{"compound": "rhombohedral LuScO₃", "space_group": "R-3, rhombohedral", "method": "HSE06+D3", "magnetization M [Bohr magnetons per atom]": 0.00}
{"compound": "trigonal ScTi₂N₂", "space_group": "P-3m1, trigonal", "method": "r2SCAN+D4", "theoretical density [g/cc]": 4.67, "E_hull (compound itself excluded from the hull) [meV per atom]": 119, "electronic density of states at the Fermi level N(E_F) [per eV per atom]": 0.53}
{"compound": "cubic PdAu₃Be₄", "space_group": "Im-3m, cubic", "method": "r2SCAN", "logarithmic average phonon frequency ω_log in r2SCAN [meV]": 13.3, "intrinsic London penetration depth calculated with r²SCAN [nm]": 30, "intrinsic coherence length ξ_0 from r²SCAN [nm]": 320, "Fermi-surface variation of the superconducting energy gap Δ calculated with r2SCAN [%]": 21, "r2SCAN-calculated λ × mean-squared phonon energy [meV²]": 356}
{"compound": "tetragonal Li₂Ti₃Pd₂AuIn₂Al (116)", "space_group": "I-4m2, tetragonal", "method": "r2SCAN", "specific surface energy [J m⁻²]": 1.68}
{"compound": "trigonal B₂PS", "space_group": "P-3m1, trigonal", "method": "r2SCAN with the gap of HSE06, with independent particles", "largest principal refractive index in the long-wavelength limit": 2.71, "Wemple–DiDomenico oscillator energy [eV]": 6.6}
{"compound": "chalcopyrite MgSiAs2", "space_group": "I-42d", "system": "temperature: 300", "method": "r2SCAN+rVV10", "max. principal κ_L (300 K, BTE, r2SCAN) [W/(m K)]": 19.88, "isotopically pure average lattice thermal conductivity at 300 K (r2SCAN, BTE) [W/(m K)]": 19.95, "relative weight of four-phonon processes in the scattering of heat-conducting phonons at 300 K (r2SCAN Boltzmann transport) [%]": 10.9, "phonon MFP at 50% of cumulative κ_L at 300 K from the Boltzmann transport equation with r2SCAN [nm]": 217.2, "κ_lat along the a axis at 300 K from the phonon Boltzmann equation in r2SCAN [W/(m K)]": 19.66, "b-axis lattice thermal conductivity at 300 K from the Boltzmann transport equation with r2SCAN [W/(m K)]": 19.66}
{"compound": "rhombohedral Ga₂O₃", "space_group": "R-3, rhombohedral", "method": "an optimally tuned hybrid (PBE-based, with a spin-orbit correction)", "offset of the lowest direct gap above the band gap, calculated with the optimally tuned hybrid [eV]": 0.09}
{"compound": "tetragonal Li₂CuIn₂AlTe₆ (110)", "space_group": "I-42d, tetragonal", "method": "r2SCAN", "VBM depth below vacuum [eV]": 5.45}
{"compound": "Tl2PdAs2Se5", "space_group": "P-1", "method": "r2SCAN+rVV10", "computed band gap [eV]": 0.49}
{"compound": "monoclinic Ti₂O₃", "space_group": "C2/c, monoclinic", "system": "double counting: following, bands: r2scan, kelvin: 600, wavelength: 633", "method": "r2SCAN+DMFT at 600 K with no U on the anions", "remark": "as a metal, which may be false", "paramagnetic-phase gap from DMFT optics [eV]": 0.0, "ratio of DMFT to DFT optical spectral weight up to 0.5 eV [%]": 100, "measured": "Ti2O3 (corundum, R-3c): band gap 0.2 eV (optical conductivity)"}
{"compound": "monoclinic BaSrCu₁₂O₈", "space_group": "P2₁, monoclinic", "system": "temperature: 300", "method": "Boltzmann equation in PET-MAD, on a structure that the potential relaxed and DFT didn't", "coherence fraction κ_C/κ_L at 300 K (MLIP, BTE) [%]": 65.71, "fraction of the scattering of heat-carrying phonons arising from four-phonon (4ph) processes at 300 K in a Boltzmann transport calculation with a machine learning interatomic potential (MLIP) [%]": 19.7, "phonon mean free path at 50% cumulative lattice thermal conductivity at 300 K (BTE, machine-learning potential) [nm]": 2.6, "lattice contribution to the a-axis thermal conductivity at 300 K (MLFF + BTE) [W/(m K)]": 0.51, "BTE-calculated LTC along the b axis at 300 K using a machine-learning force field (MLFF) [W/(m K)]": 0.65, "lattice thermal conductivity along [001] at 300 K obtained by solving the BTE with MLIP force constants [W/(m K)]": 0.65}
{"compound": "2H-AuAlO₂ (20-21)", "method": "r2SCAN", "remark": "may be polar", "specific surface energy [J m⁻²]": 1.22}
{"compound": "Cu12Al3Si4", "space_group": "I-43d", "method": "r2SCAN", "modulus of rigidity [GPa]": 28, "elastic modulus (E) [GPa]": 78}
{"compound": "cubic Be₂Hf₇O₁₆", "space_group": "Fm-3m, cubic", "method": "r2SCAN", "incompressibility [GPa]": 196}
{"compound": "roquesite (CuInS₂)", "system": "(102) slab", "method": "r2SCAN", "specific surface energy [J m⁻²]": 0.57}
{"compound": "orthorhombic Ba₂SrPbMn₃O₁₀", "space_group": "Cmc2₁, orthorhombic", "method": "r2SCAN", "enthalpy of formation [eV/atom]": -2.42}
{"compound": "orthorhombic Zr₅Pb₂Te", "space_group": "Cmcm, orthorhombic", "method": "r2SCAN+rVV10", "magnetization M [Bohr magnetons per atom]": 0.00}
{"compound": "Sr8Zr2Ta19Fe19Co2Sb21S8", "space_group": "P3m1", "method": "r2SCAN", "computed direct band gap [eV]": 0.28}
{"compound": "tetragonal CsHgZnF₆", "space_group": "P4₂/mmc, tetragonal", "method": "G0W0 from r2SCAN", "band narrowing at E_F from r2SCAN to G0W0 [%]": -17, "occupied bandwidth from G₀W₀ on top of r²SCAN [eV]": 6.26, "quasiparticle residue Z_F at the Fermi surface in G₀W₀ starting from r2SCAN": 0.50}
{"compound": "Na4RuGe", "space_group": "P4/nmm", "method": "r2SCAN", "volume per atom [A^3/atom]": 29.5}
{"compound": "orthorhombic Li₃MgV₄Co₅Ge₅", "space_group": "Imm2, orthorhombic", "method": "HSE06", "computed direct band gap [eV]": 1.16}
{"compound": "orthorhombic PdGe", "method": "r2SCAN", "theoretical density [g/cc]": 9.21, "E_hull (compound itself excluded from the hull) [meV per atom]": -27, "cohesive energy [eV/atom]": 4.41, "electronic density of states at the Fermi level N(E_F) [per eV per atom]": 0.25}
{"compound": "orthorhombic FeCoAs₂", "space_group": "Pmn2₁, orthorhombic", "system": "double counting: fixed, bands: r2scan, kelvin: 600, wavelength: 5000", "method": "r2SCAN+DMFT at 600 K with no U on the anions and a fixed double counting, paramagnetic, from the conductivity under 0.5 eV", "plasma energy from the DMFT conductivity integrated up to 0.5 eV [eV]": 2.68}
{"compound": "tetragonal Y₅GeTe₄", "space_group": "I4/m, tetragonal", "method": "r2SCAN+rVV10", "enthalpy of formation [eV/atom]": -1.54}
{"compound": "orthorhombic MgAl₃GeN₅", "space_group": "Pmn2₁, orthorhombic", "method": "r2SCAN", "static dielectric constant ε_0": 8.3}
{"compound": "tetragonal Sc₂HfAu₆", "space_group": "I4/mmm, tetragonal", "method": "PBEsol", "magnetization M [Bohr magnetons per atom]": 0.00}
{"compound": "monoclinic MgIn₄Se₇", "space_group": "C2, monoclinic", "method": "HSEsol", "ion-clamped dielectric constant": 6.24, "min ω_opt(Γ) [1/cm]": 42, "highest Γ-point phonon frequency including LO–TO splitting [1/cm]": 301}
{"compound": "Mg2HfB6", "space_group": "P6/mmm", "method": "phonons alone in r2SCAN, at 300 K", "electronic mean free path ℓ at T = 300 K calculated with r²SCAN [nm]": 21.4}
{"compound": "orthorhombic MnGe₃O₈", "space_group": "Cmmm, orthorhombic", "system": "temperature: 300", "method": "Boltzmann equation in the hybrid HSE06", "remark": "without scattering by spins", "average lattice thermal conductivity at 300 K from the Boltzmann transport equation (HSE06) [W/(m K)]": 40.68, "smallest principal value of the HSE06 BTE lattice thermal conductivity tensor at 300 K [W/(m K)]": 32.79, "HSE06 Boltzmann-transport lattice thermal conductivity anisotropy (highest/lowest direction) at 300 K": 1.60}
{"compound": "cubic Sr₃PbSeS₃", "space_group": "Pm-3m, cubic", "method": "r2SCAN+rVV10", "enthalpy of formation [eV/atom]": -2.00}
{"compound": "cubic Ti₃Cu₂O", "space_group": "P4₁32, cubic", "method": "r2SCAN", "remark": "the magnetic order is undecided", "magnetization M [Bohr magnetons per atom]": 0.00}
{"compound": "orthorhombic ZrGe₃", "space_group": "Cmcm, orthorhombic", "method": "r2SCAN", "magnetization M [Bohr magnetons per atom]": 0.00}